Computed values

ZnSiF6 (zinc fluosilicate) [R-3] / G0W0 with spin-orbit coupling / theoretical band gap: 11.4 eV
CaAl2O4 (calcium monoaluminate) [P2_1/m] / HSE06 / theoretical band gap: 6.9 eV
Ti2AuBe2 [P4/mbm] / PBEsol / theoretical band gap: 0.0 eV
LiGe3AsTe5 [Cm] / r2SCAN+rVV10 / theoretical band gap: 0.3 eV
CaTe2O5 [P2_1/c] / DD-r2SCANH with spin-orbit coupling / theoretical band gap: 6.0 eV
NaBaAlH6 [F-43m] / HSE06 / theoretical band gap: 3.8 eV
ZnBe2Se3 [Fdd2] / HSE06 / theoretical band gap: 3.5 eV
La12Y11AlO24(O2)12 [Cm] / HSE06 / theoretical band gap: 5.1 eV
BaNd2NiO5 [Immm] / r2SCAN (remark: 4f levels left out) / theoretical band gap: 2.0 eV
Na2Se2O7 [P-1], start: r²SCAN / GW (G0W0 from r2SCAN) / theoretical band gap: 6.8 eV
InAlSe2 [I4/mcm] / HSE06 / theoretical band gap: 0.0 eV
BaMn(PO4)F2 [P2_1/c] / r2SCAN+U / theoretical band gap: 1.7 eV
Sr2Sc2O5 [Ima2] / DD-r2SCANH with spin-orbit coupling / theoretical band gap: 5.9 eV
WCd7Zn8Si16P32 [I-4] / HSE06 / theoretical band gap: 1.1 eV
Ba7Cu24SnO32 [Fmm2] / r2SCAN+U / theoretical band gap: 0.8 eV
ZnNi8Co3(PO4)8 [P1] / r2SCAN+U / theoretical band gap: 3.6 eV
PbZrS3 [Pnma] / r2SCAN / theoretical band gap: 1.6 eV
Na2MgSnTe4 [C2] / HSE06 / theoretical band gap: 1.7 eV
LaSbS3 [P2_1/c] / r2SCAN / theoretical band gap: 2.0 eV
Cu4Al4MoO4(SO4)7 [Cm] / r2SCANh / theoretical band gap: 2.8 eV
Bi2Ti4O11 [C2/m] / r2SCAN / theoretical band gap: 2.5 eV; vs experiment: Bi2Ti4O11 (monoclinic, C2/c): optical gap = 3.24 eV (powder, UV-Vis diffuse reflectance)
K3GdF6 [P21/c] / HSE06 / theoretical band gap: 8.3 eV
LaIn2 [Imma] / r2SCAN / theoretical band gap: 0.0 eV
o-trizirconium tetranitride / evGW0 / theoretical band gap: 2.0 eV; vs experiment: band gap = 1.8 eV (optical absorption)
KGeON [Pca2_1] / HSE06 / theoretical band gap: 4.5 eV
GaSnO3 [P-31m] / HSE06 / theoretical band gap: 2.9 eV
WTe7S8O32 [P1] / HSE06 / theoretical band gap: 3.0 eV
Sr6SnO8 [Fm-3m] / evGW0 / theoretical band gap: 4.9 eV
Li4CrO5 [C2/c] / HSE06 / theoretical band gap: 2.6 eV
CaRu2O6 [P-31m] / HSE06 / theoretical band gap: 2.4 eV
Sr3Sb2Te2S4 [R-3m] / HSE06 / theoretical band gap: 1.3 eV
Cu3Co9O16 [C222] / r2SCAN / theoretical band gap: 0.0 eV